Simulation summary

HSE06@PBE gives AlNaTe₂ (space group I4/mcm) a computed energy band gap of 1.9 eV.
TPSS predicts that CN₅V₅Zr (space group P3m1) (using the ZrNb₅CN₅ cell parameters) has a computed energy band gap of 0.0 eV.
AM05 predicts that Zn8S7Se (space group P3m1) has a computed energy band gap of 1.5 eV.
In experiments on CdIn2S4 (Fd-3m), the band gap is 2.3 eV (spinel). DFT-LDA gives spinel cadmium thioindate a computed energy band gap of 1.1 eV.
DFT-LDA gives Al₃AsIn₃Sb₅ (space group P3m1) a computed energy band gap of 0.0 eV.
WC gives Mg₂O₃Zn (space group P3̄m1) (+0.75% isotropic strain within the (0001) plane) a computed energy band gap of 3.0 eV.
DFT (PBE) gives CrFeNi₂P₂ (space group P6̄2m) (+3% isotropic strain within the (0001) plane) a computed energy band gap of 0.0 eV.
Measurements on unstrained YNbO4 (C2/c) find a band gap of 4.4 eV (transmittance). r2SCAN meta-GGA gives yttrium orthoniobate (space group P2₁) (-1% isotropic strain within the (001) plane) a computed energy band gap of 3.1 eV.
HSE03 gives aluminium tantalate (space group Cmc2₁) a computed energy band gap of 4.6 eV.
In the lab, unstrained HfO2 (amorphous) shows a band gap of 5.7 eV (electron energy loss spectroscopy). GW (G0W0 from PBE) predicts that HfO2 (space group P42/nmc) (-1.6% uniaxial strain along [100]) has a computed energy band gap of 6.1 eV.
DFT (PBEsol) gives Ag₃CuNi₂Sn₂ (space group Pm) a computed energy band gap of 0.0 eV.
HSEsol predicts that O₆Pb₂SnTi (space group P4/mmm) has a computed energy band gap of 3.4 eV.
Experimentally, NbN (Fm-3m) has a band gap of 0 eV (a metal, no gap). WC predicts that zinc-blende niobium mononitride (space group F4̄3m) has a computed energy band gap of 0.0 eV.
PBE0@PBE gives HILi₂O (space group Pnma) (applied [100]–[010] shear of +3.6%) a computed energy band gap of 6.1 eV.
r2SCAN+rVV10 predicts that CdSe₃Te₃Zn₅ (space group P3m1) has a computed energy band gap of 0.5 eV.
SCAN gives Al₂NP (space group P3m1) (-1.2% isotropic strain within the (101̄0) plane) a computed energy band gap of 0.0 eV.
LDA (VWN) gives a 2D sheet of HfS₄V a computed energy band gap of 0.0 eV.
In the lab, Sc2O3 (Ia-3) shows a band gap of 6.3 eV. PBE0 gives scandium(III) oxide (space group P3̄m1) a computed energy band gap of 6.0 eV.
In experiments on Y2O3 (Ia-3) at ambient pressure, the band gap is 5.6 eV (approximate). HSE06@PBE predicts that Y2O3 (space group R3m) (at 2 GPa) has a computed energy band gap of 4.7 eV.
r2SCAN0 gives N₁₁Na₃V₆ (space group P4bm) (+3.6% isotropic strain within the (100) plane) a computed energy band gap of 2.4 eV.
B3LYP predicts that CaI₃Rb (space group Pnma) has a computed energy band gap of 4.9 eV.
PBE0@PBE predicts that ordered Si₀.₅Ge₁.₅N₂O (space group P1) (uniaxial [010] strain of +0.8%) has a computed energy band gap of 5.3 eV.
GLLB-SC predicts that germanium(II) fluoride (space group Pnma) has a computed energy band gap of 6.5 eV.
PBE+D3(BJ) gives BaCdTe2 (space group R-3m) (at 6 GPa) a computed energy band gap of 1.2 eV.